First-principles data

Crystal, Space group, System, Functional, Formation energy per atom [eV per atom], expt.
CoFe2Ni, "Fm-3m, No. 225", -, r2SCAN, -0.08, -
CoMgO6SrY, "Pc, No. 7", -, r2SCAN, -2.50, -
As2S3Tm3, "I4/mmm, No. 139", -, r2SCAN, -1.93, -
RhBi3, Pnma, -, r2SCAN+rVV10, -0.13, -
AsGe2Si4, "P-3m1, No. 164", -, r2SCAN+D4, 0.00, -
CaN2Sn, "R-3m, No. 166", -, r2SCAN+rVV10, -0.70, -
BaMg2N4W, "I-42m, No. 121", -, r2SCAN, -1.00, -
PoTe2, "P-3m1, No. 164", -, optB86b-vdW, -0.01, -
Al3W, "P63/mmc, No. 194", -, r2SCAN, 0.01, -
Cu2Se4TiZn, "P-42m, No. 111", -, r2SCAN, -0.65, -
MoO2, "R3m, No. 160", -, r2SCAN+rVV10, -2.07, "MoO2 (P21/c): formation enthalpy -588.9 kJ/mol, or -2.035 eV/atom (298 K)"
Au2CaO6, "P-31m, No. 162", -, r2SCAN, -0.71, -
TiTa10Nb3C7, P3, -, r2SCAN, -0.68, -
Hf3Ti2BeSb3, P63/mcm, no spin, r2SCAN+rVV10, -0.63, -
BiMgO3, "R3, No. 146", -, r2SCAN, -1.78, -
CdOs5Ti6, "P4/mmm, No. 123", -, PBEsol, -0.57, -
Al5N5Sc, "P3m1, No. 156", -, r2SCAN, -1.54, -
Ga2Hf5O16Sc2, "C2/m, No. 12", -, r2SCAN0, -3.51, -
Ge3S8Se3W4, "P3, No. 143", -, r2SCAN+D4, -0.66, -
GaO2Tl, "C2, No. 5", -, r2SCAN+rVV10, -1.61, -
B6Re2Ru, "Cmcm, No. 63", -, r2SCAN, -0.42, -
Ba2FGeO4Rb, "I4/mcm, No. 140", -, r2SCAN, -2.74, -
3R-MoTe2, R3m, -, vdW-DF-cx, -0.26, "MoTe2 (P21/m): formation enthalpy -84 kJ/mol, or -0.2902 eV/atom (powder, 298.15 K, quoted from O'Hare and Hope)"
2H-NiO3Sr, -, -, r2SCAN, -1.94, -